{"formula": "YSc₄InN₆ (yttrium scandium indium nitride)", "sg": "Cm", "case": "uniaxial [010] strain of -1.5%", "xc": "r2SCAN", "electron effective mass [m_e]": 0.33}
{"formula": "C1 Si11", "sg": "Pmm2", "xc": "PET-OMAD-S (machine-learned potential)", "formation energy [eV/atom]": 0.1}
{"formula": "Mo1 Nb1 S1 Se3", "sg": "P3m1", "case": "uniaxial ε_[11̄00] = +2%, ε⊥ = 0", "xc": "GFN1-xTB (tight binding)", "density of states within about 0.2 eV of the Fermi level [states/eV per atom]": 0.795, "energy relative to the unstrained cell [meV/atom]": 2.555, "uniaxial stress, positive in tension [GPa]": 2.067}
{"formula": "Na₂Zn₂O₃ (sodium zinc oxide)", "sg": "P4₃2₁2", "case": "(100) in-plane biaxial strain of +2%", "xc": "PBEsol", "electron effective mass [m_e]": 0.24}
{"formula": "Pb2FeTaO6", "sg": "Fm-3m", "case": "spins alternating (111) planes", "xc": "r2SCAN", "largest spin moment on one atom [μB]": 3.948, "energy relative to the ferromagnetic start [meV per Fe atom]": -29.84, "expt.": "Pb2FeTaO6 (alloy, R3m): ordered moment 3.08 μB (for Fe, 10 K, neutron powder diffraction)"}
{"formula": "Mg2PCl", "sg": "R3m", "xc": "MACE-MPA-0 (machine-learned potential)", "shear modulus (Hill average) [GPa]": 8.59, "Young's modulus (Hill average) [GPa]": 23.57, "elastic constant C11 [GPa]": 63.17, "elastic constant C12 [GPa]": 40.54, "elastic constant C13 [GPa]": 13.59, "elastic constant C33 [GPa]": 37.41}
{"formula": "Cd2Mg2ZnTe5", "sg": "R3m", "xc": "r2SCAN", "volume [Å³/atom]": 33}
{"formula": "VMoN₂ (vanadium molybdenum nitride)", "sg": "P4/mmm", "xc": "PBEsol", "volume [Å³/atom]": 9}
{"formula": "Nb1 O8 Si2 Zr1", "sg": "I4̄m2", "case": "(110) in-plane biaxial strain of +3%", "xc": "PBEsol", "density of states within about 0.4 eV of the Fermi level [states/eV per atom]": 0.268, "mean in-plane stress, positive in tension [GPa]": 8.673}
{"formula": "Mg₃CdZn₄O₈ (magnesium cadmium zinc oxide)", "sg": "Pm", "case": "uniaxial [001] strain of +2%", "xc": "SevenNet-l3i5 (machine-learned potential)", "volume [Å³/atom]": 13}
{"formula": "In2TeSe", "case": "sheet, +2.25% biaxial strain in its plane", "xc": "HSEsol", "remark": "doubtful: the step to a band edge, which was taken from another method's bands, may not hold here", "ionization potential [eV]": 5.9}
{"formula": "Be1 Se1 Te1 Zn1", "sg": "P3m1", "xc": "MACE-MPA-0 (machine-learned potential)", "shear modulus (Hill average) [GPa]": 30.03, "Young's modulus (Hill average) [GPa]": 77.15, "elastic constant C11 [GPa]": 104.8, "elastic constant C12 [GPa]": 43.43, "elastic constant C13 [GPa]": 27.82, "elastic constant C33 [GPa]": 129.2}
{"formula": "C1 Si3", "sg": "R3m", "case": "(0001) in-plane biaxial strain of -2.4%", "xc": "MACE-MPA-0 (machine-learned potential)", "volume [Å³/atom]": 14}
{"formula": "Cl2 Ni1 O2 Sn1", "case": "2D sheet, uniaxial ε = +0.75% along the shortest lattice translation", "xc": "rSCAN", "remark": "doubtful", "ionization potential [eV]": 4.8}
{"formula": "C2 Si1 Zr1", "sg": "R3m", "xc": "AM05", "volume [Å³/atom]": 13}
{"formula": "dhcp copper", "xc": "PBE", "volume [Å³/atom]": 12, "expt.": "Cu (Fm-3m): volume 11.81 Å³/atom (diffraction)"}